Calculated properties

1. KBe2P3O10 (space group C2/c, #15): r²SCAN shifted to the HSE06 gap long-wavelength index of refraction 1.53, ion-clamped dielectric constant 2.33, refractive index at 589 nm 1.53, birefringence in the long-wavelength limit 0.007, Δn(589 nm) 0.007, Vd 92
2. Y3CuGeSe7 (space group P63): r²SCAN shifted to the HSE06 gap long-wavelength index of refraction 2.81, ion-clamped dielectric constant 7.89, refractive index at 589 nm 3.10, birefringence in the long-wavelength limit 0.036, Δn(589 nm) 0.087, direct optical absorption onset E_onset at 1 μm⁻¹ 2.37 eV
3. Cs3Pb2CdCl9 (space group P-3m1, #164): r²SCAN shifted to the HSE06 gap+SOC long-wavelength index of refraction 1.90, ion-clamped dielectric constant 3.61, refractive index at 589 nm 1.99, birefringence in the long-wavelength limit 0.002, Δn(589 nm) 0.004, Vd 12
4. CuSbS3 (space group R-3, #148): r²SCAN+rVV10 shifted to the HSE06 gap long-wavelength index of refraction 3.26, ion-clamped dielectric constant 10.6, refractive index at 589 nm 3.88, birefringence in the long-wavelength limit 0.582, Δn(589 nm) 0.616, direct optical absorption onset E_onset at 1 μm⁻¹ 0.99 eV
5. Tl3LaNp2Se6 (space group C2/m, #12): r²SCAN+rVV10 shifted to the HSE06 gap long-wavelength index of refraction 2.71, ion-clamped dielectric constant 7.37, refractive index at 589 nm 3.10, birefringence in the long-wavelength limit 0.136, Δn(589 nm) 0.416, direct optical absorption onset E_onset at 1 μm⁻¹ 2.36 eV
6. LuScO2I2 (space group C2/m, #12): r²SCAN+rVV10 shifted to the HSE06 gap long-wavelength index of refraction 2.10, ion-clamped dielectric constant 4.41, refractive index at 589 nm 2.16, birefringence in the long-wavelength limit 0.075, Δn(589 nm) 0.086, Vd 24
7. aluminium metaphosphate (space group Cc, #9): r²SCAN shifted to the HSE06 gap long-wavelength index of refraction 1.57, ion-clamped dielectric constant 2.48, refractive index at 589 nm 1.58, birefringence in the long-wavelength limit 0.017, Δn(589 nm) 0.017, Vd 91; vs measured: AlP3O9 (I-43d): refractive index 1.545 (powder, at 589 nm, grain immersion)
8. MgInCl3 (space group Pnma): r²SCAN+rVV10 shifted to the HSE06 gap long-wavelength index of refraction 2.04, ion-clamped dielectric constant 4.16, refractive index at 589 nm 2.16, birefringence in the long-wavelength limit 0.117, Δn(589 nm) 0.243, direct optical absorption onset E_onset at 1 μm⁻¹ 2.69 eV
9. PrSF (space group P4/nmm): r²SCAN shifted to the HSE06 gap long-wavelength index of refraction 2.30, ion-clamped dielectric constant 5.29, refractive index at 589 nm 2.41, birefringence in the long-wavelength limit 0.163, Δn(589 nm) 0.216, direct optical absorption onset E_onset at 1 μm⁻¹ 2.66 eV; vs measured: refractive index 2.1 (tetragonal, PbFCl type, least principal value, immersion)
10. NaV3O6 (space group P-1): r²SCAN+U shifted to the HSE06 gap long-wavelength index of refraction 2.53, ion-clamped dielectric constant 6.39, refractive index at 589 nm 2.58, birefringence in the long-wavelength limit 0.420, Δn(589 nm) 0.304, direct optical absorption onset E_onset at 1 μm⁻¹ 1.72 eV
11. C26H18F8N4O8 (space group P-1, #2): r²SCAN+rVV10 shifted to the HSE06 gap long-wavelength index of refraction 1.72, ion-clamped dielectric constant 2.94, refractive index at 589 nm 1.75, birefringence in the long-wavelength limit 0.291, Δn(589 nm) 0.326, Vd 26
12. Cu3TaTe3Se (space group R3m, #160): r²SCAN+rVV10 shifted to the HSE06 gap long-wavelength index of refraction 2.94, ion-clamped dielectric constant 8.66, refractive index at 589 nm 3.42, birefringence in the long-wavelength limit 0.088, Δn(589 nm) 0.132, direct optical absorption onset E_onset at 1 μm⁻¹ 2.41 eV
13. KCdPuTe3 (space group Cmcm, #63): r²SCAN+rVV10 shifted to the HSE06 gap long-wavelength index of refraction 2.50, ion-clamped dielectric constant 6.24, refractive index at 589 nm 2.85, birefringence in the long-wavelength limit 0.162, Δn(589 nm) 0.416, direct optical absorption onset E_onset at 1 μm⁻¹ 2.13 eV
14. CeTcH4 (space group Ama2, #40): r²SCAN shifted to the HSE06 gap long-wavelength index of refraction 2.98, ion-clamped dielectric constant 8.87, refractive index at 589 nm 3.74, birefringence in the long-wavelength limit 0.132, Δn(589 nm) 0.609, direct optical absorption onset E_onset at 1 μm⁻¹ 2.11 eV
15. Sr2CoMoO6 (space group P21/c, #14): r²SCAN+U shifted to the HSE06 gap long-wavelength index of refraction 2.31, ion-clamped dielectric constant 5.33, refractive index at 589 nm 2.47, birefringence in the long-wavelength limit 0.004, Δn(589 nm) 0.008, direct optical absorption onset E_onset at 1 μm⁻¹ 2.88 eV
16. pyrochlore calcium pyrotantalate: r²SCAN shifted to the HSE06 gap long-wavelength index of refraction 2.03, ion-clamped dielectric constant 4.13, refractive index at 589 nm 2.08, Vd 30, direct optical absorption onset E_onset at 1 μm⁻¹ 4.22 eV, theoretical onset–gap separation (E_onset − E_gap) 0.43 eV